First-principles data

We ran r²SCAN on Si₃C (Imm2, No. 44) (biaxially strained by -1.5% in the (001) plane) and found that its unit-cell parameter a is 3.363 Å, its lattice parameter b is 11.34 Å, its length of lattice vector c is 6.132 Å, its density is 2.734 g/cm^3, its average nearest-neighbor distance is 1.983 Å and its shortest bond length from Si to its first coordination sphere is 1.985 Å.

We ran r2SCAN+D3(BJ) on AsS₂ (P2₁, No. 4) and found that its unit-cell parameter a is 7.161 Å, its lattice parameter b is 10.01 Å, its length of lattice vector c is 7.920 Å, its density is 3.385 g/cm^3, its average nearest-neighbor distance is 2.179 Å and its lattice angle β of the conventional cell is 106.2 deg. Experimentally, AsS2 (P21) has a = 7.916, b = 9.937, c = 7.118 Å (on the paper's own axes).

We ran PBEsol on Y₂Ru₃Cu (R-3m, No. 166) and found that its unit-cell parameter a is 5.212 Å, its length of lattice vector c is 12.91 Å, its density is 8.934 g/cm^3 and its average nearest-neighbor distance is 2.757 Å.

When Ca₆Se₃O₂ (C2/m, No. 12) (biaxially strained by +1% in the (001) plane) is calculated with r²SCAN, the unit-cell parameter a is 6.661 Å, the lattice parameter b is 11.94 Å, the length of lattice vector c is 6.668 Å, the density is 3.338 g/cm^3, the average nearest-neighbor distance is 2.604 Å and the shortest bond length from Se to its first coordination sphere is 2.828 Å.

We ran r²SCAN on Ba₆ZrO₈ (Fm-3m, No. 225) and found that its unit-cell parameter a is 10.77 Å, its density is 5.543 g/cm^3 and its average nearest-neighbor distance is 2.445 Å.

When Zn2PS4 (I-42m) is calculated with r²SCAN (remark: doubtful), the unit-cell parameter a is 5.414 Å and the average distance from the Zn site to its 4 nearest neighbors is 2.339 Å.

We ran HSE06 on YHOSe (P2₁/m, No. 11) and found that its unit-cell parameter a is 5.699 Å, its lattice parameter b is 3.998 Å, its length of lattice vector c is 6.459 Å, its density is 4.579 g/cm^3, its average nearest-neighbor distance is 1.769 Å and its lattice angle β of the conventional cell is 114.3 deg.

When In2Ga2S5Se (C2) is calculated with HSE06, the unit-cell parameter a is 11.16 Å, the lattice parameter b is 6.428 Å, the length of lattice vector c is 6.899 Å, the density is 4.891 g/cm^3, the average nearest-neighbor distance is 2.478 Å and the lattice angle β of the conventional cell is 123.5 deg.

We ran HSE06 on ordered Mg₀.₂₅Cd₀.₇₅Se₀.₂₅Te₀.₇₅ (P3m1, No. 156) (ε_[11-20] = -1.5%, uniaxial) and found that its unit-cell parameter a is 4.556 Å, its length of lattice vector c is 14.91 Å, its density is 5.156 g/cm^3, its average nearest-neighbor distance is 2.753 Å, its shortest bond length from Cd to its first coordination sphere is 2.663 Å and its longest Cd bond length in the first coordination shell is 2.846 Å.

When orthorhombic InS (Pnnm) is calculated with r2SCAN+D3(BJ) (remark: doubtful: two programs disagree under rev-vdW-DF2), the unit-cell parameter a is 4.499 Å. As measured, it has a = 4.443, b = 10.642, c = 3.94 Å (diffraction, on the paper's own axes).

We ran HSE06 on TiV2O4 (Imma) and found that its unit-cell parameter a is 6.039 Å, its length of lattice vector c is 8.406 Å, its density is 4.631 g/cm^3 and its average nearest-neighbor distance is 1.915 Å.

We ran HSE06+D3 on H₃SBr (R3m, No. 160) and found that its unit-cell parameter a is 5.490 Å, its length of lattice vector c is 9.072 Å, its density is 2.418 g/cm^3, its average nearest-neighbor distance is 1.556 Å and its average nearest-neighbor distance around Br (CN = 3) is 2.244 Å.

We ran r²SCAN on Rb3K3Hg3Te2Se (Imm2) (at 1 GPa) and found that its unit-cell parameter a is 5.776 Å, its lattice parameter b is 17.38 Å, its length of lattice vector c is 8.234 Å, its density is 5.264 g/cm^3, its average nearest-neighbor distance is 3.465 Å and its shortest bond length from Rb to its first coordination sphere is 3.400 Å.

We ran r²SCAN on C15 ZrCo₂ (Fd-3m, No. 227) and found that its unit-cell parameter a is 6.840 Å, its density is 8.679 g/cm^3, its average nearest-neighbor distance is 2.558 Å, its shortest bond length from Co to its first coordination sphere is 2.418 Å and its longest Co bond length in the first coordination shell is 2.418 Å. In the lab, it shows a = 6.951 Å (MgCu2 type (C15)) and a density of 8.46 g/cm³.

When NbFe₂Ni (P4/mmm, No. 123) (2.5 GPa) is calculated with r²SCAN, the unit-cell parameter a is 3.654 Å, the length of lattice vector c is 3.711 Å, the density is 8.825 g/cm^3, the average nearest-neighbor distance is 2.583 Å and the average distance from the Nb site to its 12 nearest neighbors is 2.597 Å.

We ran r²SCAN on CdSnAs2 (P-4m2) (-1.2% biaxial strain in the (001) plane) and found that its unit-cell parameter a is 4.227 Å, its length of lattice vector c is 6.280 Å, its density is 5.638 g/cm^3, its average nearest-neighbor distance is 2.632 Å, its shortest bond length from Sn to its first coordination sphere is 2.634 Å and its longest Sn bond length in the first coordination shell is 2.634 Å. As measured, unstrained CdSnAs2 (chalcopyrite, I-42d) has a density of 5.72 g/cm³.